Calculated properties

HfWN2 (P-6m2, No. 187), Nb substituting for W, 11.1% Nb doping; rev-vdW-DF2; density of electronic states g(E) within roughly 0.4 eV on either side of the Fermi level: 0.149 states/eV per atom
TaNbCS (Imm2, No. 44); MACE-MPA-0 (machine-learned potential); min. optical phonon freq. at Γ (imag. as negative): 93.73 cm⁻¹
GdScSi2 (Amm2); PET-OMat-S (machine-learned potential); mean atomic volume: 20.4 Å³/atom
BaZnAsF (100) surface (P4/nmm, No. 129), 4.2-Å-thick slab; DFT (PBE) (remark: doubtful: it includes the strain energy of another functional's geometry); surface energy γ: 0.56 J/m^2
MgZnAl4O8 (P1, No. 1); DFT (PBE); unit cell dimension a: 3.094 Å; lattice parameter b: 5.344 Å; unit-cell edge length c: 8.695 Å
Ta4Cr3WN8 (P-6m2, No. 187); PET-OMat-S (machine-learned potential); elastic stiffness coefficient c44: 124.2 GPa; maximum phonon frequency at Γ (simulation cell): 671.6 cm⁻¹; enthalpy of mixing ΔH_mix from the P-6m2 end members TaWN2 and TaCrN2: -14.07 meV per atom; VRH Poisson's ratio: 0.250; longitudinal sound velocity vl (polycrystalline): 6.352 km s⁻¹; polycrystalline transverse sound velocity: 3.666 km s⁻¹
Pb2SSe (11-20) surface (R-3m, No. 166), 6.4-Å-thick slab; PW91 (remark: doubtful: it includes the strain energy of another functional's geometry); surface energy γ: 0.51 J/m^2
Ge6Si6SeN15 (R3, No. 146); DFT (PBE) (remark: doubtful); largest on-site spin moment: 0.022 μ_B
scheelite-type HfGeO4 (001) surface, 10.5-Å-thick slab; r2SCAN meta-GGA; VBM depth below vacuum: 7.91 eV
InAlPSb (R3m, No. 160), neutral Sb on the P site, 28 atoms/cell; AM05; density of electronic states g(E) within roughly 0.4 eV on either side of the Fermi level: 0.395 states/eV per atom
Ge3Si (11-20) surface (P3m1, No. 156), 7.9-Å-thick slab passivated with hydrogen; DFT (PBE); VBM depth below vacuum: 4.70 eV
HfZrN2 (P4/mmm), (110) surface, 9.0 Å film; optB88-vdW (remark: doubtful: it includes the strain energy of another functional's geometry); surface energy γ: 1.80 J/m^2
HfZrSeS3, sheet; DFT (PBE) (remark: doubtful: it includes the strain energy of another functional's geometry); alloy formation energy referenced to the corresponding HfZrS4 and HfZrSe4 sheets: 0.433 meV per atom
Li4OI2 (I4/mmm), sheet, 3 layers; r²SCAN+rVV10; calculated electronic band gap: 4.88 eV
LuF3 (10-10) surface (P-3m1, No. 164), 10.1-Å-thick slab; HSE06@PBE; calculated electronic band gap: 9.22 eV
ScAlN2 (P3m1, No. 156); MACE-MPA-0 (machine-learned potential); mean atomic volume: 12.4 Å³/atom
GaAlAsSb (R3m), Zn substituting for Al, 1 in 7; MACE-MPA-0 (machine-learned potential); substitutional energy: 0.31 eV
TiTaNbC3 (I4mm), (110) surface, 6.7 Å film; DFT (PBEsol); calculated electronic band gap: 0.00 eV
ZrSnGeSiO8 (Imm2, No. 44); MACE-MPA-0 (machine-learned potential); formation energy: -2.34 eV per atom
SnSiGe2 (10-10) surface (P6_3mc, No. 186), 10.7-Å-thick slab passivated with hydrogen; BLYP; VBM depth below vacuum: 4.13 eV
IrCo6 (R-3, No. 148); PET-OMat-S (machine-learned potential); min. optical phonon freq. at Γ (imag. as negative): 132.0 cm⁻¹
double perovskite Ba2MgWO6 (Fm-3m, No. 225), Sb substituting for Mg, 1/4 substitution; DFT-LDA (remark: doubtful: it includes the strain energy of another functional's geometry); substitutional energy: 6.63 eV
Ta3V3B4 (P2/m, No. 10), neutral Ta monovacancy (12-fold site), vs. pure elements, 30 atoms/cell; r2SCAN meta-GGA; formation energy: 3.59 eV
alpha-Ga2O3 (R-3c); PET-MAD-S 1.6 (machine-learned potential); mean atomic volume: 9.7 Å³/atom [measured: Ga2O3 (C2/m): volume = 10.44 Å³/atom (273 K, diffraction)]